Li4Lu3YO8 [P-4m2] by r2SCAN -> net spin moment 0.00 μ_B/atom
B6As3S [P-3m1] by r²SCAN+rVV10 -> net spin moment 0.00 μ_B/atom
CsAcTe2 [R-3m] by PBE -> net spin moment 0.00 μ_B/atom
V4SiSb2 [I4/mcm] by PBE -> net spin moment 0.00 μ_B/atom
Ni3IrO6 [R3] by r²SCAN+U -> net spin moment 0.30 μ_B/atom
NaGaTeSe [I212121] by HSEsol -> net spin moment 0.00 μ_B/atom
MnUO4(CO3) [P2] by r²SCAN+rVV10 (remark: the magnetic order is undecided) -> net spin moment 0.10 μ_B/atom
Ta3Mn2Fe2As [P4mm] by r2SCAN -> net spin moment 0.23 μ_B/atom
Li5BiS4 [Aem2] by r²SCAN+rVV10 -> net spin moment 0.00 μ_B/atom
CsCu2AsO4 [I4/mcm] by r2SCAN -> net spin moment 0.00 μ_B/atom
Cs2Cr3P3 [Amm2] by r²SCAN+rVV10 -> net spin moment 0.31 μ_B/atom
CoRe2O8 [Cm] by r²SCAN+U -> net spin moment 0.00 μ_B/atom [expt.: CoRe2O8 (P-3m1): saturation moment per atom 0.1818 μB (powder, 2 K, VSM M-H curve to 9 T)]
CsCl-type TlBr [Pm-3m] by vdW-DF-cx -> net spin moment 0.00 μ_B/atom
LiAl3Sb2Te2 [P-4m2] by r²SCAN+rVV10 -> net spin moment 0.00 μ_B/atom
IrSBr5 [C2] by r²SCAN+rVV10 -> net spin moment 0.00 μ_B/atom
Li3Al2H8(BH4) [P21/c] by r2SCAN -> net spin moment 0.00 μ_B/atom
Os3Ga2Ge3 [P-4n2] by r2SCAN -> net spin moment 0.00 μ_B/atom
BiCrO3 [Cmcm] by r²SCAN+U -> net spin moment 0.00 μ_B/atom [expt.: BiCrO3 (C2/c): saturation moment per atom 0.01 μB (in a saturating field, approximate weak net moment of antiferromagnet, below 120 K)]
ScIrF6 [Fm-3m] by r2SCAN -> net spin moment 0.00 μ_B/atom
CsPbBi [Pc] by r2SCAN -> net spin moment 0.00 μ_B/atom
Ag2BeO2 [Ibam] by r2SCAN -> net spin moment 0.00 μ_B/atom
Cu3O2 [I-42d] by r2SCAN -> net spin moment 0.00 μ_B/atom
RuNbO4 [I41md] by r2SCAN -> net spin moment 0.17 μ_B/atom
Tl2Hg3O4 [C2/c] by r²SCAN+rVV10 -> net spin moment 0.00 μ_B/atom